Calculated properties

GeNi₂Y₂ (Immm, no. 71), (100) surface, t_film = 6.1 Å by r²SCAN+rVV10 → work function φ 3.50 eV
AlNi, thin film exposing the (110) face, approx. thickness 12 Å, Fe instead of the outermost Al by DFT (PBEsol) → work function φ 4.81 eV
Mn₂NiZn (P4/mmm, no. 123), (110) surface, t_film = 8.2 Å by DFT (PBEsol) → work function φ 4.59 eV
CuO (P4₂/mmc, no. 131), (101) surface, t_film = 15.1 Å by DFT (PBEsol) → work function φ 5.42 eV; vs experiment: CuO (C2/c): work function = 5.34 eV (photoelectric threshold of semiconductor, surface possibly not fully clean)
Sn (Fm3̄m, no. 225), (111) surface, t_film = 13.9 Å by DFT (PBEsol) → work function φ 3.90 eV; vs experiment: Sn (I41/amd): work function = 4.38 eV (clean surface in vacuum)
GeSi₃Ti₂ (P2/c, no. 13), (001) surface, t_film = 4.3 Å by rev-vdW-DF2 → work function φ 4.16 eV
As₂MoNb (P3̄m1, no. 164), (101̄0) surface, t_film = 11.5 Å by RPBE → work function φ 4.50 eV
face-centered cubic Ru, (111) surface, t_film = 10.9 Å by DFT (PBEsol) → work function φ 5.09 eV; vs experiment: Ru (P63/mmc): work function = 4.73 eV (contact potential difference)
zinc-blende GaSb, (110) surface, t_film = 6.5 Å by DFT (PBE) → work function φ 4.52 eV; vs experiment: work function = 4.76 eV (single crystal, (110) face, p-type)
As (Cmce), sheet, 2 layers by PBEsol+D3(BJ) → work function φ 4.18 eV; vs experiment: As (R-3m): work function = 4.72 eV (photoelectric)
NbP₃Ta₂ (Amm2, no. 38), (010) surface, t_film = 9.9 Å by DFT (PBE) (remark: doubtful: the cells may differ in a second way, such as a distortion that only some of them made, so their differences needn't come from the stated change) → work function φ 4.00 eV
MoTaW₂ (C2/c, no. 15), (001) surface, t_film = 9.0 Å by r²SCAN+rVV10 → work function φ 4.78 eV
S₂Ta, Sb substitutional on Ta in a sheet, 1-in-12 replacement by DFT (PBE) → work function φ 5.22 eV
CoFeTe₂, two-dimensional crystal, with +0.75% equibiaxial strain applied in the sheet plane by RPBE (remark: doubtful) → work function φ 3.55 eV
Al₂Si₂Y (P3̄m1, no. 164), (112̄0) surface, t_film = 10.4 Å by RPBE → work function φ 3.88 eV
Se₄TiZr (P2/m, no. 10), two-dimensional crystal, 2 monolayers by DFT-LDA → work function φ 5.63 eV
t-Te, (101̄1) surface, t_film = 19.2 Å by WC → work function φ 4.73 eV; vs experiment: Te (P3121): work function = 4.95 eV
CdFNZn (P3m1, no. 156), (112̄0) surface, t_film = 10.2 Å by DFT (PBE) → work function φ 4.50 eV
D023 ZrAl3 (I4/mmm), (100) surface, 10.0 Å film by DFT (PBEsol) → work function φ 4.33 eV; vs experiment: ZrAl3 (phase not stated): work function = 3.31 eV (1400 K, approximate)
ZrTiVN3 (P3m1), (11-20) surface, 7.6 Å film by DFT (PBEsol) → work function φ 3.19 eV
Hf₂N₃Ti (P3̄m1, no. 164), (101̄0) surface, t_film = 5.4 Å by DFT (PBEsol) → work function φ 3.97 eV
B20 NiSi (P213), (001) surface, 9.0 Å film by r2SCAN meta-GGA → work function φ 4.81 eV; vs experiment: NiSi (Pnma): work function = 4.7 eV
MoN₂Zr (P6̄m2, no. 187), (112̄0) surface, t_film = 8.8 Å by DFT-LDA → work function φ 3.60 eV
Si₄VW (Cmmm, no. 65), (010) surface, t_film = 15.6 Å by vdW-DF-cx → work function φ 4.44 eV